Computed values

According to GGA-PBE, trigonal AgTlSe₂ (P3m1) has an elastic Debye temperature of 130.6 K.
At the GGA-PBEsol level, hcp La (P6₃/mmc) (initial structure: hcp) shows an elastic Debye temperature of 142.4 K. Experimentally, La (double hcp (α), P63/mmc) has a Debye temperature of 142 K (0 K).
According to MACE-MPA-0 (machine-learned potential), AuO2 (I41/amd) has an elastic Debye temperature of 171.1 K.
At the GGA-PBEsol level, In2AlN3 (Immm) shows an elastic Debye temperature of 594.1 K.
According to GGA-PBEsol, monoclinic Sc₂In₂AlN₅ (Cm) has an elastic Debye temperature of 650.4 K.
According to AM05, Ni (Fm-3m) has an elastic Debye temperature of 532.9 K. Experiment gives Ni (Fm-3m) a Debye temperature of 450 K (low-temperature value).
At the GFN1-xTB (tight binding) level, GaAl4As5 (Cm) shows an elastic Debye temperature of 309.8 K.
At the GFN1-xTB (tight binding) level, CuPt-ordered AlGaAs₂ (R3m) shows an elastic Debye temperature of 297.8 K.
According to GGA-PBE, tetragonal HgBe₂SeTe₂ (I-4m2) has an elastic Debye temperature of 238.5 K.
According to r²SCAN, tetragonal Zr₂CB (P4/mmm) (using the Zr₂CN cell parameters) has an elastic Debye temperature of 677.3 K.
At the GGA-PBE level, tetragonal Ni₂AuSn (P4/mmm) shows an elastic Debye temperature of 251.1 K.
According to GGA-PBEsol, trigonal GaB₃As₄ (P3m1) has an elastic Debye temperature of 502.7 K.
According to r²SCAN, orthorhombic RuP₂ (Pnnm) (using the RuAs₂ cell parameters) has an elastic Debye temperature of 571.3 K.
According to GGA-PBEsol, HgPbSe2 (P4/mmm) has an elastic Debye temperature of 174.2 K.
At the PET-MAD-S 1.6 (machine-learned potential) level, tetragonal LiAsSe₂ (P4/mmm) shows an elastic Debye temperature of 303.5 K.
At the AM05 level, monoclinic Mg₂TiSiO₆ (Cm) shows an elastic Debye temperature of 639.2 K.
According to GGA-PBE, trigonal YScAlN₃ (P3m1) has an elastic Debye temperature of 719.3 K.
According to GGA-PBE, tetragonal Li₂PtH₄ (I4/mmm) has an elastic Debye temperature of 272.6 K.
At the GGA-PBEsol level, InGaSb2 (Cm) (P1 order) (remark: doubtful) shows an elastic Debye temperature of 213.7 K.
At the LDA level, bct C (I4/mmm) shows an elastic Debye temperature of 2043 K. As measured, C (diamond, 3-layer polytype, Fd-3m) has a Debye temperature of 1860 K (calorimetric, fitted where Cm = half of 3R).
According to GFN1-xTB (tight binding), trigonal SiGe (P3m1) has an elastic Debye temperature of 386.8 K.
At the MACE-MPA-0 (machine-learned potential) level, rhombohedral Cr₃TiN (R-3m) (remark: doubtful) shows an elastic Debye temperature of 440.6 K.
According to GGA-PBE, trigonal CoNiSn₂ (P-3m1) has an elastic Debye temperature of 312.0 K.
According to GFN1-xTB (tight binding), hcp Ir has an elastic Debye temperature of 246.3 K. Experimentally, Ir (Fm-3m) has a Debye temperature of 420 K (low-temperature value).
According to GGA-PBEsol, trigonal InAl₂N₃ (P3m1) has an elastic Debye temperature of 607.8 K.
According to PET-OMat-S (machine-learned potential), GaAlB2N4 (Pm) has an elastic Debye temperature of 888.6 K.
According to GGA-PBEsol, rhombohedral Na₄HgAs₂ (R-3m) has an elastic Debye temperature of 184.6 K.
At the SevenNet-0 (machine-learned potential) level, monoclinic B₃Al₅N₈ (Pm) shows an elastic Debye temperature of 913.0 K.
According to GGA-PBE, AlN has an elastic Debye temperature of 928.7 K. Measurements on it find a Debye temperature of 1150 K (298 K).
According to GGA-PBEsol, orthorhombic InGaPSb (Pmm2) has an elastic Debye temperature of 265.9 K.
At the GGA-PBEsol level, NbN (Fm-3m) (on the lattice of HfN) shows an elastic Debye temperature of 539.2 K. In experiments on unstrained NbN (Fm-3m), the Debye temperature is 363 K (calorimetric, heat capacity).
According to MACE-MPA-0 (machine-learned potential), rock-salt AlP (Fm-3m) has an elastic Debye temperature of 545.0 K. In experiments on AlP (F-43m), the Debye temperature is 687 K (300 K).